CsIO3 (Pmn21); DSH; calculated E_gap: 5.1 eV [experiment: CsIO3 (R3m): band gap = 4.2 eV (powder)]
Be2Ge2P3Sb (C2); r2SCAN; calculated E_gap: 0.6 eV
barium silver sulfide BaAg2S2 (P-3m1); PET-OMAD-S (machine-learned potential); formation enthalpy: -0.9 eV/atom
K2SeI4 (I4/mmm); DSH; calculated direct gap Eg,dir: 3.416 eV
zinc nitride ZnN6 (P21/c), (100) plane strained biaxially by +0.5%; r2SCAN+D3(BJ); lowest optical-branch frequency at the BZ center (negative for an imaginary mode): 32.27 cm-1
barium hafnium sulfide Ba3Hf2S7 (I4/mmm); r2SCAN; formation enthalpy: -2.2 eV/atom
Pb3Sn3S2Se4 (P-3m1), +2.25% uniaxial strain along [1-100], other dimensions held; PET-OMAD-S (machine-learned potential); energy difference ΔE with respect to the unstrained lattice: 3.298 meV atom⁻¹; stress along the uniaxial loading direction (positive for tension): 1.709 GPa
Ni2CuIn (P4/mmm); r2SCAN; resistivity ρ at 300 K: 8 micro-ohm cm
LaKGe2O6 (Imm2); BEEF-vdW; V/N: 12 Å3/atom
Ga5N2P3 (Imm2); r2SCAN; V/N: 16 Å3/atom
Zn2SnSiAs4 (I-42m), +0.8% biaxial strain in the (001) plane; PBEsol; energy difference ΔE with respect to the unstrained lattice: 0.896 meV atom⁻¹; average in-plane stress (tensile positive): 0.767 GPa
Hf2Cr3Pt (R-3m); HSE06; V/N: 15 Å3/atom
Cs2Ca2AsP (P4mm); mBEEF; formation enthalpy: -1.0 eV/atom
AgAlCl4 (I-4); MS2; calculated E_gap: 4.1 eV
niobium rhodium germanide NbRh3Ge2 (P4/mmm); LAK (remark: doubtful: it includes the strain energy of another functional's geometry); formation enthalpy: -0.3 eV/atom
Ru, [1-100] axis strained uniaxially by +1%; AM05; V/N: 13 Å3/atom [experiment: unstrained Ru (P63/mmc): volume = 13.55 Å³/atom (diffraction)]
Sc-Pd-Cu compound Sc3Pd2Cu (P4/mmm); PBEsol (remark: doubtful: the average over energy may be far from the value at the Fermi level itself, and can even change the other way); average DOS within approximately ±0.2 eV of the Fermi level: 0.750 states/eV per atom
HgMg3S2Se2 (R3m); PBEsol (remark: without LO-TO splitting); top zone-centre optical mode: 366 cm-1
magnesium aluminum niobium oxide Mg2AlNbO6 (I4/m); DD-r2SCANH+SOC; calculated direct gap Eg,dir: 6.156 eV
NbWTi2Si4 (Pmm2); PBEsol (remark: without LO-TO splitting); top zone-centre optical mode: 427 cm-1
cesium rubidium calcium iodide CsRbCaI4 (I4mm); r2SCAN; mean high-frequency relative permittivity: 2.914; n_avg (long-wavelength limit, mean over directions): 1.707; birefringence (ne − no): -0.009
Fe4Ra2AsP3 (Amm2); PET-MAD-S 1.6 (machine-learned potential); V/N: 20 Å3/atom
MgSrAsH (P3m1); LDA (remark: doubtful: it relaxed to a cell whose proportions differ from the given one's by over 8%); formation enthalpy: -0.9 eV/atom
Al3GaAs3Sb (P3m1), (0001) plane strained biaxially by -1.2%; MS2; calculated E_gap: 0.6 eV